{"compound": "B₆C₃SeS₂", "system": "Te substitutional on S (Te_S) in a sheet, 1 of 6 replaced", "method": "PBEsol", "remark": "doubtful", "IP [eV]": 4.5}
{"compound": "TaVO5", "space_group": "P21/m", "system": "(010) surface, 9.3 Å film", "method": "r2SCAN+rVV10", "IP [eV]": 6.7}
{"compound": "Pb4SnS2Te3", "space_group": "R-3m", "system": "(11-20) surface, 4.4 Å film", "method": "BLYP", "IP [eV]": 4.4}
{"compound": "4H-CdI2", "space_group": "P63mc", "system": "sheet, 3 layers", "method": "HSE06@PBE", "IP [eV]": 6.9}
{"compound": "Al2AsP", "space_group": "Pmc21", "system": "(010) surface, 20.4 Å film", "method": "HSE06@PBE", "IP [eV]": 5.8}
{"compound": "MgCdZn₂S₄ (112̄0) surface", "space_group": "P3m1", "system": "d_slab = 3.9 Å", "method": "revPBE", "IP [eV]": 6.3}
{"compound": "Hf₂PS₂Cl", "space_group": "Pm", "system": "free-standing 2D crystal, 2-layer", "method": "HSE06@PBE", "remark": "doubtful", "IP [eV]": 5.8}
{"compound": "Bi₂Sb₂SeS₅", "system": "free-standing 2D crystal", "method": "LDA", "IP [eV]": 6.3}
{"compound": "Zr3Te2S", "space_group": "R32", "system": "(10-10) surface, 7.4 Å film", "method": "HSE03", "remark": "doubtful: the step to a band edge, which was taken from another method's bands, may not hold here", "IP [eV]": 3.7}
{"compound": "rhombohedral Bi₂Se₃", "space_group": "R3̄m", "system": "free-standing 2D crystal, 1 layer thick", "method": "r2SCAN+D3(BJ)", "IP [eV]": 6.2}
{"compound": "w-BN (112̄0) surface", "space_group": "P6₃mc", "system": "d_slab = 7.7 Å", "method": "PBE", "IP [eV]": 6.6}
{"compound": "La₂YLuO₆ (112̄0) surface", "space_group": "P3m1", "system": "d_slab = 3.8 Å", "method": "PBE", "IP [eV]": 4.5}
{"compound": "4H diamond (C)", "space_group": "P63/mmc", "system": "(0001) surface, 4.1 Å film, hydrogen-capped", "method": "HSEsol", "IP [eV]": 4.7}
{"compound": "InGa₂P₃ (010) surface", "space_group": "Imm2", "system": "d_slab = 5.9 Å", "method": "PBE", "IP [eV]": 5.3}
{"compound": "α-GeSe", "system": "free-standing 2D crystal, 4-layer", "method": "SCAN", "IP [eV]": 4.7, "measured": "GeSe (orthorhombic (GeS-type, Pnma)): ionisation energy 5.47 eV (photoemission)"}
{"compound": "CaF₂ (010) surface", "space_group": "Pmc2₁", "system": "d_slab = 8.3 Å", "method": "PBE", "IP [eV]": 8.0, "measured": "CaF2 (Fm-3m): ionisation energy 11.96 eV (printed as work function, counted from valence band top)"}
{"compound": "Sn₃SiS₈", "space_group": "C2/m", "system": "free-standing 2D crystal, 2-layer", "method": "HSE06@PBE", "IP [eV]": 7.1}
{"compound": "Bi₄InSbTe₉", "space_group": "Cm", "system": "free-standing 2D crystal, 1 layer thick", "method": "r2SCAN+D4", "remark": "doubtful", "IP [eV]": 5.4}
{"compound": "KLaHf2O6", "space_group": "I-42m", "system": "(100) surface, 5.7 Å film", "method": "PBEsol", "IP [eV]": 5.3}
{"compound": "monoclinic InSe", "space_group": "C2/m", "system": "free-standing 2D crystal, 3-layer", "method": "LDA", "IP [eV]": 5.7}
{"compound": "rock-salt AgCl (001) surface", "system": "d_slab = 5.6 Å", "method": "PBEsol", "IP [eV]": 5.9, "measured": "AgCl (Fm-3m): ionisation energy 7.55 eV (UPS)"}
{"compound": "SnBiSbTe₄", "system": "neutral Bi antisite on the Sb site (Bi_Sb) in a sheet, periodic cell with 28 atoms", "method": "HSE03", "remark": "doubtful", "IP [eV]": 5.1}
{"compound": "In₃Ga₂PAs₄ (112̄0) surface", "space_group": "R3m", "system": "d_slab = 4.2 Å", "method": "PBE", "IP [eV]": 5.2}
{"compound": "MgTe (001) surface", "space_group": "Fm3̄m", "system": "d_slab = 17.9 Å", "method": "TPSS", "IP [eV]": 5.0}